Computed values

crystal, symmetry, system, experimental value, functional, result
Eu3SnI2, P-3m1, -, -, r²SCAN+rVV10, V/N 35.1 Å^3/atom
BaSr2Ag3P3, P63/mmc, -, -, r2SCAN meta-GGA, V/N 24.2 Å^3/atom
Cu2B6S3, F4132, no spin, -, r²SCANh, computed VBM–CBM gap 1.93 eV
cubic Ni4ScLa, "F-43m, cubic", -, -, DFT (PBEsol), V/N 14.5 Å^3/atom
tetragonal lithium tetrafluoroborate, "I-4, tetragonal", -, -, r2SCAN meta-GGA, net magnetization 0.00 Bohr magnetons per atom
cubic In2SiCl6, "Fm-3m, cubic", -, -, DD-RSH-CAM with spin-orbit coupling, computed VBM–CBM gap 3.70 eV
CdCrCl4, I41md, -, -, DFT (PBE), net magnetization 0.67 Bohr magnetons per atom
trigonal cobalt chloride, "P-3m1, trigonal", -, CoCl2 (R-3m): volume 21.09 Å³/atom (diffraction), r²SCAN+rVV10, V/N 20.4 Å^3/atom
monoclinic FeBa3O5, "Cm, monoclinic", -, -, r²SCAN+U, crystallographic density D_x 5.60 g cm⁻³; formation energy ΔE_cp relative to the most competing phases 86 meV/atom
cubic sulfur tetrabromide, "P-43m, cubic", -, -, r²SCAN+D4, heat of formation -0.02 eV per atom
monoclinic Ta5Ni2Se12, "C2/m, monoclinic", -, -, r²SCAN+rVV10, net magnetization 0.00 Bohr magnetons per atom
triclinic Ni2BO6C, "P-1, triclinic", -, -, r2SCAN meta-GGA, net magnetization 0.30 Bohr magnetons per atom
CrAsO4, I41md, -, -, PBE0, computed minimum direct band gap 3.69 eV; crystallographic density D_x 5.57 g cm⁻³
orthorhombic TcNiCdO4, "Imma, orthorhombic", -, -, r²SCAN+U, computed VBM–CBM gap 0.94 eV
tetragonal NiLiRb2F6, "I4/mmm, tetragonal", -, -, HSE06 hybrid DFT, computed VBM–CBM gap 3.05 eV
trigonal Pb2TeCl2, "P-3m1, trigonal", -, -, HSE06 hybrid DFT, computed minimum direct band gap 1.99 eV
tetragonal PtTl2Br4, "P4/mmm, tetragonal", -, -, r2SCAN meta-GGA, net magnetization 0.00 Bohr magnetons per atom
monoclinic Ga8Ir3Np3, "C2/m, monoclinic", -, -, r2SCAN meta-GGA, largest atomic magnetic moment 3.79 μ_B; J_s 0.00 T; absolute spin polarisation at the Fermi level 0.0 %; energy gain of the FM state over the most stable alternative spin configuration -6 meV per magnetic atom
monoclinic Mn3CuLi2O8, "C2/m, monoclinic", -, -, DFT (PBE), largest atomic magnetic moment 2.41 μ_B; J_s 0.00 T; energy gain of the FM state over the most stable alternative spin configuration -4 meV per magnetic atom
monoclinic ScBi2S4Br, "C2/m, monoclinic", -, -, an optimally tuned hybrid with spin-orbit coupling, computed VBM–CBM gap 2.16 eV
InAlN2, Cm, -, -, r2SCAN meta-GGA, net magnetization 0.00 Bohr magnetons per atom
CsBeCl3, Pnma, -, -, HSE06 hybrid DFT, computed minimum direct band gap 7.30 eV
orthorhombic V2CeO7, "Cmc2_1, orthorhombic", -, -, r²SCAN+U, net magnetization 0.00 Bohr magnetons per atom
tetragonal thallium tetrafluoroaluminate, "I4/mcm, tetragonal", -, volume 14.11 Å³/atom (diffraction), r2SCAN meta-GGA, V/N 13.8 Å^3/atom